Calculated properties

[rev-vdW-DF2] PbLuAuSe3 (Cmcm): E_f = -0.89 eV atom⁻¹
[HSE06] K2TeI6 (I4/m): computed smallest direct gap = 2.40 eV
[r2SCAN] MgH2 (Pmmm): atomic volume = 12.1 Å³ per atom [experiment: MgH2 (P42/mnm): volume = 10.27 Å³/atom (diffraction)]
[HSEsol] PbSc2S4 (Pnma): computed band-gap energy = 2.29 eV
[HSE06] NaAlS2 (Pna21): computed smallest direct gap = 4.91 eV
[r2SCAN] VMnFe4Si2 (P4/mmm): atomic volume = 11.2 Å³ per atom
[r2SCAN+rVV10] KCu2TaSe4 (Ama2): shear modulus G = 12 GPa, Young's modulus E = 32 GPa
[r2SCAN+U] Cs4V3F10 (C2/m): E_f = -3.03 eV atom⁻¹
[r2SCAN] KTaTe2 (R-3m): total magnetic moment per atom = 0.00 μB/atom
[HSE06] NaAuBr4 (P-1): computed smallest direct gap = 2.00 eV
[r2SCAN] LiAlO2 (C2/m): E_f = -2.94 eV atom⁻¹ [experiment: LiAlO2 (phase not stated): formation enthalpy = -1190 kJ/mol (298 K)]
[PBE] CaFeRh2B2 (Cmmm): maximum atomic magnetic moment μ_max = 0.96 μB, net magnetization = 0.00 T, absolute DOS spin polarization at E_F = 0.0 %, energy change from FM to the most stable non-FM ordering = -13 meV per magnetic atom
[r2SCAN] ZrTa2ReOs2 (Pmma): atomic volume = 16.5 Å³ per atom
[PBE] AcPuSn (I4/mmm): ρ_calc = 9.62 g/cm^3, formation energy ΔE_cp relative to the most competing phases = 29 meV/atom, cohesive energy = 3.87 eV atom⁻¹, total DOS at the Fermi energy = 1.90 per eV per atom
[r2SCAN+rVV10] Na4AsI (I41/amd): ρ_calc = 2.69 g/cm^3, cohesive energy = 2.33 eV atom⁻¹
[r2SCAN+rVV10] AgRhP2S6 (P-31c): total magnetic moment per atom = 0.00 μB/atom
[r2SCAN+rVV10] Cs2AgCl4 (I4/mmm): E_f = -1.66 eV atom⁻¹
[r2SCAN] Ti2NiBeP2 (Pmn21): atomic volume = 12.1 Å³ per atom
[r2SCAN+rVV10] LuVO3 perovskite: E_f = -3.34 eV atom⁻¹
[HSE06] Be3(SO4)2Cl2 (C2221): E_f = -1.84 eV atom⁻¹
[r2SCAN] MgSc2Cl6 (Fdd2): ρ_calc = 2.58 g/cm^3, formation energy ΔE_cp relative to the most competing phases = 68 meV/atom, cohesive energy = 4.08 eV atom⁻¹
[vdW-DF3-opt2] Hg2TiI6 (P-1): ρ_calc = 6.33 g/cm^3, formation energy ΔE_cp relative to the most competing phases = 47 meV/atom
[HSE06] Li4BiSe2I3 (P3m1): computed smallest direct gap = 2.06 eV
[PBEsol] La2ReO6 (P21/c): atomic volume = 14.5 Å³ per atom
[PBE+U] CoF3 (C2/c): ρ_calc = 3.61 g/cm^3 [experiment: CoF3 (hexagonal, R-3c): density = 3.88 g/cm³]
[r2SCAN] TaV2W2 (I4/mmm): total magnetic moment per atom = 0.00 μB/atom
[r2SCAN] Co2FeSb (Fm-3m): E_f = 0.06 eV atom⁻¹
[r2SCAN+rVV10] CsCl·2H2O (P4mm): E_f = -1.37 eV atom⁻¹
[PBE] YHfPO2 (P3m1): atomic volume = 15.4 Å³ per atom
[r2SCAN] GdIr3 (P63/mmc): computed band-gap energy = 0.00 eV
[r2SCAN+U] NaTeO2Cl (Cmcm): ρ_calc = 4.29 g/cm^3, formation energy ΔE_cp relative to the most competing phases = 11 meV/atom
[r2SCAN] Hf3Zr5Si8O32 (C222): atomic volume = 10.9 Å³ per atom